DFT results

tetragonal Cs2SnBr2I4 [I4/mmm, No. 139] was studied in revPBE, where its theoretical direct band gap equals 0.501 eV. Measurements on Cs2SnBr2I4 (alloy, Fm-3m) find a band gap of 1.4 eV (film, from diffuse reflectance spectra).
BCT-ZnO (100) (11.1 Å thick film) was studied in HSE06@PBE (remark: doubtful: differences from other cells or methods may come from unequal k-meshes, smearings or other settings), where its theoretical direct band gap equals 2.735 eV. In experiments on bulk ZnO (hexagonal, P63mc), the band gap is 3.3 eV.
Within DFT (PBEsol), wurtzite-derived β-CuGaO2 is found to have a theoretical direct band gap of 0.172 eV. In the lab, it shows a band gap of 1.47 eV (powder, diffuse reflectance absorption edge).
SnGeS2 [Pmc21] was studied in HSE06@PBE, where its theoretical direct band gap equals 1.936 eV.